Computed values

According to LAK, Ga3N2Sb [R3] has a density of states within about 0.4 eV of the Fermi energy of 0.059 states/eV per atom.
At the GAM level, Ag4Sn [C2/m] (remark: doubtful) shows a density of states within about 0.2 eV of the Fermi energy of 0.279 states/eV per atom.
At the SevenNet-0 (machine-learned potential) level, RuFeZn4 [Pmmm] (remark: without LO-TO splitting) shows a maximum zone-center phonon frequency (no LO-TO splitting) of 192 cm^-1.
At the HISS level, Nb2MnFeIr2Al2 [P-4m2] (-0.75% biaxial strain in the (001) plane) (remark: doubtful: the cells may be in different spin or electronic states, so their differences needn't come from the stated change) shows a density of states within about 0.2 eV of the Fermi energy of 0.107 states/eV per atom, a spin polarization near the Fermi level of 98.87 % and a highest spin moment of any atom of 1.833 Bohr magnetons.
At the PBEsol level, PtCo2PdNi4 [Pmmm] shows a magnetic moment per atom of 0.9 Bohr magnetons per atom.
At the r2SCAN level, CdHgZn3Se5 [Imm2] (+3% biaxial strain in the (001) plane) shows a unit-cell edge length a of 4.246 Å, a b-axis lattice constant of 4.247 Å, a length of lattice vector c of 28.45 Å, a calculated density of 5.851 g/cm3, an average nearest-neighbor distance of 2.523 Å and a shortest bond length from Cd to its first coordination sphere of 2.651 Å.
At the r2SCAN level, monoclinic ZrO2 [P21/c] shows a calculated density of 5.770 g/cm3, an average nearest-neighbor distance of 2.089 Å, a unit-cell edge length a of 5.156 Å, a b-axis lattice constant of 5.229 Å, a length of lattice vector c of 5.333 Å and an angle between the a and c axes of the conventional cell of 99.39 degrees. Measurements on ZrO2 (P21/c) find a density of 5.69 g/cm³ (baddeleyite, specific gravity of pigment) and a = 5.147, b = 5.205, c = 5.319 Å (powder XRD, on the paper's own axes).
At the PBEsol level, NaSbO2 [C2/c] (remark: doubtful) shows a mean clamped-ion dielectric constant of 4.702 and a long-wavelength refractive index n_∞ averaged over polarisation directions of 2.168.
At the PET-MAD-S 1.6 (machine-learned potential) level, BAl2P2As [P3m1] shows a lowest zone-centre optic mode frequency (negative when imaginary) of 62.65 cm^-1.
At the r2SCAN level, La4PdPt3Si4 [P1] (C2 order) shows a density of states within about 0.4 eV of the Fermi energy of 0.600 states/eV per atom.
According to PBEsol, Hf2TiNi4Ge4 [Immm] (remark: without LO-TO splitting) has a maximum zone-center phonon frequency (no LO-TO splitting) of 309 cm^-1.
According to PBEsol, Na2HgMnCl6 [R3] has a highest spin moment of any atom of 4.357 Bohr magnetons, a magnetocrystalline anisotropy energy (positive for an easy axis) of -0.004 meV per atom, a magnetocrystalline anisotropy constant K (K > 0 for an easy axis) of -0.030 MJ/m³ and a μ_orb of the most magnetic element of 0.002 Bohr magnetons.
According to r2SCAN, PbHgS2 [C2/m] has a calculated density of 8.230 g/cm3, an average nearest-neighbor distance of 2.796 Å, a unit-cell edge length a of 13.44 Å, a b-axis lattice constant of 4.046 Å, a length of lattice vector c of 7.072 Å and an angle between the a and c axes of the conventional cell of 97.83 degrees.
According to r2SCAN, LiRhSi2 [P21/m] has a density of states within about 0.2 eV of the Fermi energy of 0.266 states/eV per atom.
According to PBE0, CdHg3STe3 [Amm2] (+1% biaxial strain in the (001) plane) has a calculated energy band gap of 0.6 eV.
At the r2SCAN level, CeRu2BP [Cmcm] shows a calculated energy band gap of 0.0 eV.
According to PET-OMat-S (machine-learned potential), Cd2Hg2Se3Te [R3m] has a mean atomic volume of 32 Å³ per atom.
At the rev-vdW-DF2 level, Bi4Sn3O12 [I4/mmm] shows a calculated energy band gap of 1.4 eV.
At the MGGAC level, TiCo4Al3 [I4/mmm] (at 9 GPa) shows a magnetic moment per atom of 0.2 Bohr magnetons per atom.
At the MACE-MPA-0 (machine-learned potential) level, HfIr8 [I4/mmm] shows a Hill shear modulus of 171.8 GPa, an E_VRH of 441.7 GPa, a second-order elastic constant C11 of 592.7 GPa, a second-order elastic constant C12 of 193.4 GPa, a second-order elastic constant C13 of 251.1 GPa and a second-order elastic constant C33 of 513.6 GPa.
According to r2SCAN, MgCdTe2 [R3m] has a mean atomic volume of 34 Å³ per atom.
According to HSE06, Bi2SO5 [P1] (at 5 GPa) has a mean atomic volume of 13 Å³ per atom.
According to r2SCAN, Cu2CaSiSSe3 [Cm] has a mean Ca-site bond distance (CN = 4) of 2.864 Å.
According to r2SCAN, KCu2PSe4 [I222] has a calculated min. direct gap of 0.582 eV.
At the r2SCANh level, IrSbTe [P213] (+2% biaxial strain in the (111) plane) shows a calculated min. direct gap of 1.637 eV.
According to PBEsol+DMFT, Hf2CrMn3 [R-3m] (+1.2% biaxial strain in the (10-10) plane) has a largest paramagnetic-state d-shell local moment at long times of 0.749 Bohr magnetons, a largest instantaneous d-shell magnetic moment of 2.170 Bohr magnetons and a quasiparticle mass enhancement 1/Z of 1.685.
According to optB88-vdW, Ag2Al2GeO6 [C2/m] has a calculated min. direct gap of 1.727 eV.
According to PET-OMat-S (machine-learned potential), CsKGe2P2 [P3m1] has an E_f of -0.3 eV atom⁻¹.
At the MACE-MPA-0 (machine-learned potential) level, MnRu2PtNi4 [P4/mmm] shows a Hill shear modulus of 98.57 GPa, an E_VRH of 257.6 GPa, a second-order elastic constant C11 of 302.7 GPa, a second-order elastic constant C12 of 177.1 GPa, a second-order elastic constant C13 of 180.2 GPa and a second-order elastic constant C33 of 316.4 GPa.
At the PET-OMat-S (machine-learned potential) level, FeVAs2O8F2 [P-1] shows a lowest zone-centre optic mode frequency (negative when imaginary) of 83.77 cm^-1.
At the HSE06 level, Ru3OsTe4Se4 [C2/m] shows a calculated energy band gap of 0.6 eV.
At the LDA level, C8H4Cl2N2 [C2/c] (at 4 GPa) shows a calculated energy band gap of 2.0 eV.